Computed values

With PET-MAD-S 1.6 (machine-learned potential), we obtain for hexagonal TiPtAl in P6_3/mmc, No. 194 (-1.2% uniaxial strain along [11-20]) a volume of 15.2 Å³ per atom.
With DFT-PBEsol, we obtain for cubic NaSrHgBi in F-43m, No. 216 a volume of 29.5 Å³ per atom.
With PET-OMAD-S (machine-learned potential), we obtain for monoclinic K4PdPtS4 in Cm, No. 8 a volume of 24.3 Å³ per atom.
With PET-OMat-S (machine-learned potential), we obtain for rhombohedral potassium azide (KN3) in R-3m, No. 166 a volume of 21.3 Å³ per atom. In experiments on KN3 (I4/mcm), the volume is 16.62 Å³/atom (diffraction).
Calculations on YHf2Rh3 in P4/mmm with DFT (LDA) yield a volume of 17.4 Å³ per atom.
Calculations on rhombohedral ordered In0.5Ga0.5N in R3m, No. 160 with hybrid DFT (HSE06) yield a volume of 13.4 Å³ per atom.
With r2SCAN+rVV10, we obtain for trigonal LiSnSb in P3m1, No. 156 a volume of 27.2 Å³ per atom.
With DFT (LDA), we obtain for hexagonal MgScCu2 in P6_3/mmc, No. 194 a volume of 15.6 Å³ per atom.
Calculations on tetragonal ordered InP0.25As0.5Sb0.25 in P-4m2, No. 115 with r2SCAN+D3(BJ) yield a volume of 28.9 Å³ per atom.
With DFT (LDA), we obtain for Cu2TiAs2 in P-3m1 a volume of 15.2 Å³ per atom.
Calculations on rhombohedral HgTlAs3O6 in R3, No. 146 with MACE-MPA-0 (machine-learned potential) yield a volume of 20.7 Å³ per atom.
With SevenNet-0 (machine-learned potential), we obtain for tetragonal TaPO5 in P4/nmm, No. 129 a volume of 12.3 Å³ per atom. In the lab, TaPO5 (P21/c) shows a volume of 14.08 Å³/atom (diffraction).
Calculations on full-Heusler MnCo2Ge (at 7.5 GPa) with PET-OMat-S (machine-learned potential) yield a volume of 11.4 Å³ per atom.
With hybrid DFT (HSE06), we obtain for Y2Ag3AuIn2 in P-4m2 a volume of 21.2 Å³ per atom.
With rev-vdW-DF2, we obtain for orthorhombic V2Pd in Fmmm, No. 69 a volume of 13.7 Å³ per atom.
Calculations on tetragonal ordered Mg0.5Zn0.5Hf2 in P4/mmm, No. 123 with DFT-PBEsol yield a volume of 20.5 Å³ per atom.
Calculations on cubic Ca4H5F3 in P-43m, No. 215 with DFT (r2SCAN) yield a volume of 13.4 Å³ per atom.
Calculations on triclinic AgZnAlSe3 in P1, No. 1 with r2SCAN+D3(BJ)-ATM yield a volume of 23.7 Å³ per atom.
With hybrid DFT (HSE06), we obtain for CdZnO2 in I-42d a volume of 13.9 Å³ per atom.
Calculations on baddeleyite-type hafnium dioxide (at 4 GPa) with DFT-PBEsol yield a volume of 11.2 Å³ per atom. Experimentally, HfO2 (P21/c) at ambient pressure has a volume of 11.53 Å³/atom (diffraction).
Calculations on Mg3Zn3S2Se4 in Cm (-1% uniaxial strain along [010]) with DFT (r2SCAN) yield a volume of 23.2 Å³ per atom.
Calculations on rhombohedral BFO (+1% biaxial strain in the (10-10) plane) with PET-OMat-S (machine-learned potential) yield a volume of 13.1 Å³ per atom. In the lab, unstrained BiFeO3 (R3c) shows a volume of 12.46 Å³/atom (298 K, diffraction).
Calculations on tetragonal InGa2P3 in I-4m2, No. 119 with PET-MAD-S 1.6 (machine-learned potential) yield a volume of 22.0 Å³ per atom.
Calculations on Cs2SrMg2S4 in C2/m (-0.8% biaxial strain in the (001) plane) with MACE-MPA-0+D3(BJ) (machine-learned potential) yield a volume of 28.8 Å³ per atom.